Benchmark for RbBiGeS4 (P21/c)

Volume. Calculations give 26.84 Å³/atom with PBEsol, 25.42 Å³/atom with LDA, 32.62 Å³/atom with revPBE, 29.27 Å³/atom with LAK, 27.35 Å³/atom with optB88-vdW, 27.96 Å³/atom with AM05, 30.48 Å³/atom with vdW-DF2, 28.26 Å³/atom with r2SCAN, 26.91 Å³/atom with optB86b-vdW, 29.22 Å³/atom with PBE, 29.06 Å³/atom with PBE0, 28.38 Å³/atom with r2SCAN0, 26.97 Å³/atom with r2SCAN+D3 and 29.1 Å³/atom with HSE06. Measurements give 27.41 Å³/atom (153 K, diffraction).